Compound, Symmetry, Case, experiment, Theory, Mean atomic volume [Å³ per atom]
α-tin, Fd-3m, +1.2% biaxial strain in the (001) plane, unstrained Sn (Fd-3m): volume = 34.19 Å³/atom (diffraction), r2SCAN+rVV10, 35.3
CoAl2, Fm-3m, -, -, GGA-PBEsol, 14.7
Mo4GeC2Sb, P-6m2, -, -, GGA-PBEsol, 13.8
Pt4Pd3Si, I4/mmm, -, -, PET-OMat-S (machine-learned potential), 15.0
La4Ag3Zn, P4/mmm, at 2 GPa, -, rev-vdW-DF2, 25.9
Ti5NbC2N4, Amm2, -, -, GGA-PBEsol, 10.5
Pb3MgSnTe5, R3m, -, -, r2SCAN+SOC, 32.6
CsN3, P4/mmm, -, -, r²SCAN, 22.8
Mo2Si3C5, R3m, -0.5% uniaxial strain along [0001], -, HSE06, 11.2
Al2TeSe4, I4/m, +1% biaxial strain in the (001) plane, -, LDA, 24.5
AlB4N5, Imm2, at 3 GPa, -, GFN1-xTB (tight binding), 6.8
MgCdO2, I-42d, -, -, LDA, 13.6
Zn2Ga3AlO8, R-3m, +3% biaxial strain in the (0001) plane, -, GGA-PBEsol, 10.5
Na3AgI3Br, Pm-3m, -, -, r2SCAN+D3(BJ), 29.8
YRu2Ga2C, P4/mmm, -, -, rMS-RPBEl, 15.3
Sc2S, P4/nmm, +0.75% biaxial strain in the (100) plane, -, HSE06, 20.5